DFT results

With r²SCAN, we obtain for HfNiSi (space group F-43m) an elastic modulus C44 of 98.38 GPa, a ν_H of 0.254, a longitudinal wave speed c_L in a polycrystal of 5.667 km/s, a polycrystalline transverse sound velocity of 3.253 km/s and a Debye temperature from elastic constants of 429.0 K.

Calculations on a nanosheet of Sn2ZrPtS4Se4 (+1.5% uniaxial strain in its plane, at right angles to a shortest lattice vector) with r²SCAN yield a length of lattice vector a of 7.363 Å, a lattice parameter b of 13.11 Å, a mean distance to the closest neighbouring atom of 2.537 Å, a distance between the outermost atomic planes of 3.272 Å, a min. Se–1NN distance of 2.529 Å and a longest center-to-vertex distance in the Se coordination polyhedron of 2.708 Å.

With GGA-PBEsol, we obtain for BaCaSb4O12 (space group P-31m) (+1.6% biaxial strain in the (0001) plane) a length of lattice vector a of 5.390 Å, a lattice parameter c of 10.64 Å, a volumetric mass density of 5.314 g/cc, a mean distance to the closest neighbouring atom of 2.079 Å, a min. Sb–1NN distance of 2.012 Å and a longest center-to-vertex distance in the Sb coordination polyhedron of 2.028 Å.

Calculations on In2TaNb3Ge4Sb2 (space group I4mm) with SevenNet-l3i5 (machine-learned potential) yield a lowest Γ-point phonon frequency excluding acoustic modes (imaginary reported as negative) of 20.38 cm⁻¹.

Calculations on In2AlNP2 (space group P3m1) (at 4.5 GPa) with GGA-PBE yield a volume of 19.7 Å3/atom.

Calculations on NaAlGe (space group F-43m) with MACE-MPA-0 (machine-learned potential) yield a Hill shear modulus of 18.47 GPa, a Hill Young's modulus E_H of 48.28 GPa, an elastic modulus C11 of 80.44 GPa, an elastic modulus C12 of 22.24 GPa, an elastic modulus C44 of 13.51 GPa and a ν_H of 0.307.

With GGA-PBEsol, we obtain for tetragonal GeS2 (space group I-42d) (-1% biaxial strain in the (110) plane) a lattice strain Δd/d_0 of the (110) planes of 1.083 %.

With r2SCAN+rVV10, we obtain for Ga5AlP6 (space group P3m1) a m_h* (harmonic average over directions) of 0.303 m_e.

With r2SCAN+D3(BJ), we obtain for CuI (space group P3m1) a m_e* of 0.24 m_e. When CuI (F-43m) is measured, the electron mass is 0.3 m_e (quoted handbook value).

With LDA (VWN), we obtain for TaPtS4 (space group P2/m) a DOS within ~0.2 eV of E_F of 0.566 states/eV per atom.

Calculations on CuO2 (space group Fd-3m) (+2% biaxial strain in the (001) plane, other dimensions held) with GGA-PBE yield a DOS within ~0.4 eV of E_F of 0.773 states/eV per atom, a spin polarization P close to the Fermi level of 57.36 %, a maximum site-projected spin moment of 0.297 Bohr magnetons, a strain energy E_s of 2.877 meV per atom and a mean in-plane stress σ_∥ (positive = tensile) of 2.473 GPa.

Calculations on a nanosheet of PtSe2 with GGA-PBE yield an ionisation energy of 5.78 eV.

Calculations on MgPb3Se2Te2 (space group P3m1) with PBE+D3 (remark: doubtful: it includes the strain energy of another functional's geometry) yield a ΔH_f of -0.47 eV/atom.

With LDA, we obtain for Y3Sc2GaN6 (space group P2/m) (remark: doubtful: it includes the strain energy of another functional's geometry) a ΔH_f of -1.79 eV/atom.

With GGA-PBE, we obtain for ZrS (space group P4/nmm) a DOS within ~0.2 eV of E_F of 0.638 states/eV per atom, an average band velocity magnitude at E_F of 5.097 10⁵ m/s, a polarization-averaged intraband plasma energy of 5.904 eV, a bare in-plane plasma frequency ω_p,ab of 6.938 eV, a free-carrier plasma energy in the c direction of 2.881 eV and a bulk resistivity × MFP, directional mean of 9.029 10⁻¹⁶ Ω m².

Calculations on α-Fe2O3 (space group R-3c) (spins alternating (10-10) planes) with vdW-DF-cx yield a maximum site-projected spin moment of 3.499 Bohr magnetons and a ΔE relative to the FM-initialized calculation of 28.97 meV per Fe atom. In the lab, Fe2O3 (α, corundum, R-3c) shows an ordered moment of 5 μB (for Fe).

Calculations on HfTiO4 (space group I-4m2) (-1% biaxial strain in the (001) plane) with PET-OMat-S (machine-learned potential) yield a strain energy E_s of 2.267 meV per atom and a mean in-plane stress σ_∥ (positive = tensile) of -2.817 GPa.

With GGA-PBEsol, we obtain for Ba2OsGaO6 (space group Fm-3m) (remark: not the ground state) a Hill shear modulus of 87.14 GPa, a Hill Young's modulus E_H of 223.3 GPa, an elastic modulus C11 of 258.9 GPa, an elastic modulus C12 of 126.0 GPa, an elastic modulus C44 of 104.5 GPa and a maximum site-projected spin moment of 1.227 Bohr magnetons.

With GGA-PBE, we obtain for CuS (space group P42/mmc) (at 20 GPa) (remark: doubtful) a DOS within ~0.2 eV of E_F of 0.353 states/eV per atom.

With GGA-PBEsol, we obtain for TaP (space group P-6m2) (at 10 GPa) a volume of 14.9 Å3/atom.

Calculations on InScAl2N4 (space group P3m1) (+1% biaxial strain in the (10-10) plane) with GGA-PBE yield a m_e* of 0.26 m_e.

Calculations on HgFeAl4Se8 (space group F-43m) with GGA-PBEsol yield a net spin moment of 0.29 μ_B/atom.

With GGA-PBE, we obtain for NaLiNb2O6 (space group R3) (-2% biaxial strain in the (0001) plane) a m_h* (harmonic average over directions) of 2.318 m_e.

With LDA, we obtain for Ba3ZrTi2O9 (space group Amm2) (-1% biaxial strain in the (001) plane) a calculated direct band gap of 2.158 eV.

Calculations on ZrV5CN5 (space group P3m1) (-1% biaxial strain in the (0001) plane) with GGA-PBEsol yield a DOS within ~0.4 eV of E_F of 0.439 states/eV per atom, a strain energy E_s of 3.886 meV per atom and a mean in-plane stress σ_∥ (positive = tensile) of -6.858 GPa.

Calculations on Li2PtO2 (space group Immm) with MACE-MPA-0 (machine-learned potential) yield a bulk modulus of 101 GPa.

With PBE+D3(BJ), we obtain for In2SbBi (space group P4mm) a ΔH_f of 0.00 eV/atom.

With SevenNet-0 (machine-learned potential), we obtain for InBAsSb (space group Pm) a lowest Γ-point phonon frequency excluding acoustic modes (imaginary reported as negative) of 20.45 cm⁻¹.

With MACE-MPA-0 (machine-learned potential), we obtain for FeGeSi (space group Fmmm) a Hill shear modulus of 53.55 GPa and a Hill Young's modulus E_H of 137.6 GPa.

Calculations on a nanosheet of CrTe2 (+2% uniaxial strain in its plane, at right angles to a shortest lattice vector) with GGA-PBE yield a net spin moment of 0.80 μ_B/atom.

Calculations on Heusler LiAg2Sn (space group Fm-3m) with GGA-PBE yield a ΔH_f of -0.24 eV/atom.

Calculations on Cd3HgS3Se (space group Pm) (-1.5% uniaxial strain along [001]) with Stillinger-Weber (force field) yield a volume of 25.4 Å3/atom.